Calculated properties

Q: What does DFT (r2SCAN) give for a neutral missing lithium atom (v_Li) in monoclinic lithium chromium pyrophosphate (P2_1) (supercell of 44 atoms)?
A: The theoretical widest gap near the Fermi level is 2.450 eV and the theoretical gap between filled and empty levels is 0.000 eV.

Task: estimate the MS0 result for a gallium-for-germanium substitution (Ga_Ge) in orthorhombic Ge1 Si5 (Amm2) (1/12 substitution).
Answer: theoretical widest gap near the Fermi level 0.856 eV and theoretical gap between filled and empty levels 0.000 eV

Q: What does CAM-B3LYP give for a platinum-for-tungsten substitution (Pt_W) in alpha-tungsten trioxide (P4/ncc) (1/8 substitution) (remark: doubtful: the cells may differ in a second way, such as a distortion that only some of them made, so their differences needn't come from the stated change)?
A: The theoretical widest gap near the Fermi level is 3.981 eV and the theoretical gap between filled and empty levels is 3.981 eV.
In the lab, undoped WO3 (phase not stated) shows a band gap of 2.8 eV (orthorhombic).

Task: estimate the r2SCAN+D4 result for InAl5P2Sb4 (Cm).
Answer: theoretical widest gap near the Fermi level 0.770 eV and theoretical gap between filled and empty levels 0.770 eV

Q: What does DFT (PBEsol) give for a neutral In interstitial in In3GaP4 (I-42m) (32-atom cell)?
A: The theoretical widest gap near the Fermi level is 0.515 eV and the theoretical gap between filled and empty levels is 0.000 eV.
Measurements on In0.75Ga0.25P (P63mc) find a band gap of 1.6 eV (nanostructure, 10 K, photoluminescence assigned to band-to-band emission).

Q: What does hybrid DFT (HSE06) give for a bismuth-for-vanadium substitution (Bi_V) in monoclinic scandium vanadate (C2/c) (1/4 substitution)?
A: The theoretical widest gap near the Fermi level is 3.576 eV and the theoretical gap between filled and empty levels is 3.576 eV.
Measurements on undoped ScVO4 (I41/amd) find an optical gap of 3.49 eV (77 K, lowest band of the luminescence excitation spectrum).

Q: What does EV93 give for P substituting for Se (site 1 of 2) in Zn3Se2Te (P3m1) (1 in 8)?
A: The theoretical widest gap near the Fermi level is 1.509 eV and the theoretical gap between filled and empty levels is 0.000 eV.

Task: estimate the r2SCAN+rVV10 result for a neutral missing phosphorus atom (v_P) (site 4 of 5) in monoclinic ordered In0.2Ga0.2Al0.6P (Cm) (supercell of 30 atoms).
Answer: theoretical widest gap near the Fermi level 0.396 eV and theoretical gap between filled and empty levels 0.000 eV

Q: What does PBE0 give for Ag2ZnSnS4 (I-42m)?
A: The theoretical widest gap near the Fermi level is 2.093 eV and the theoretical gap between filled and empty levels is 2.093 eV.

Task: estimate the MS-B86bl result for Mg2Pb5S5Se2 (Cm).
Answer: theoretical widest gap near the Fermi level 0.347 eV and theoretical gap between filled and empty levels 0.347 eV

Q: What does DFT (r2SCAN) give for CdZn5S5Se (R3)?
A: The theoretical widest gap near the Fermi level is 2.356 eV and the theoretical gap between filled and empty levels is 2.356 eV.

Task: estimate the hybrid DFT (HSE06) result for a neutral Ga-on-In antisite (site 1 of 4) in In4Ga2P3As3 (Pm) (24-atom cell).
Answer: theoretical widest gap near the Fermi level 0.907 eV and theoretical gap between filled and empty levels 0.907 eV

Task: estimate the optPBE-vdW result for a neutral Mg vacancy (next to 3 Se and 1 Te) in MgCd3Se2Te2 (P3m1) (48-atom cell) (remark: doubtful: the moment doesn't fit the electron count, so bands are partly filled on this k-mesh).
Answer: theoretical widest gap near the Fermi level 0.382 eV and theoretical gap between filled and empty levels 0.000 eV

Task: estimate the mBEEF result for monoclinic Cs1 O8 P2 Ta1 (C2/m).
Answer: theoretical widest gap near the Fermi level 3.814 eV and theoretical gap between filled and empty levels 3.814 eV

Q: What does RS-DDH give for a silver-for-copper substitution (Ag_Cu) (site 1 of 2) in kesterite-type copper zinc germanium sulfide (1/8 substitution)?
A: The theoretical widest gap near the Fermi level is 1.611 eV and the theoretical gap between filled and empty levels is 1.611 eV.
In experiments on undoped Cu2ZnGeS4 (kesterite, I-4), the band gap is 1.85 eV (direct).

Task: estimate the r2SCAN+D3(BJ) result for S substituting for O (site 8 of 8) in MgSn3Zn4O8 (Pm) (1 in 16).
Answer: theoretical widest gap near the Fermi level 1.820 eV and theoretical gap between filled and empty levels 1.820 eV